Calculated properties

Compound; Symmetry; Case; observed; Functional; Remark; Result
cobalt zinc oxide (CoZnO2); R-3m; initial space group R-3m; -; PBE; -; total magnetic moment per atom 0.75 μB per atom
palladium ruthenium germanide (Pd5RuGe3); Amm2; -; -; r²SCAN+rVV10; -; density of states within about 0.2 eV of the Fermi energy 0.493 states/eV per atom
magnesium zinc tin oxide (MgZnSn4O10); Amm2; +2% (001) biaxial strain; -; PBEsol; -; "ΔE vs. the undeformed cell 7.568 meV per atom; average of the two in-plane principal stresses (tension taken as positive) 4.743 GPa"
B2 AgSc; Pm-3m; -; -; PBEsol; -; incompressibility 91 GPa
YAlO3; R32; -; YAlO3 (perovskite, Pnma): formation enthalpy -1813.4 kJ/mol, or -3.7589 eV/atom (298 K); vdW-DF-cx; -; enthalpy of formation -3.34 eV per atom
TaSiC2; P3m1; +4.5% (0001) biaxial strain; -; PBE; -; "density of states within about 0.2 eV of the Fermi energy 0.488 states/eV per atom; Fermi-surface average of v_F 3.408 10⁵ m/s; ΔE vs. the undeformed cell 55.68 meV per atom; average of the two in-plane principal stresses (tension taken as positive) 15.05 GPa"
platinum sulfide (PtS2); P-3m1; -; PtS2 (P-3m1): highest zone-centre phonon 343 cm⁻¹ (film, Raman); PBE+D3(BJ); without LO-TO splitting; highest phonon wavenumber at q = 0 (without LO–TO splitting) 332 cm^-1
lanthanum manganese oxide (La2Mn2O7); Fd-3m; -; -; HSE03; doubtful: the step to a band edge, which was taken from another method's bands, may not hold here; calculated bandgap energy 1.83 eV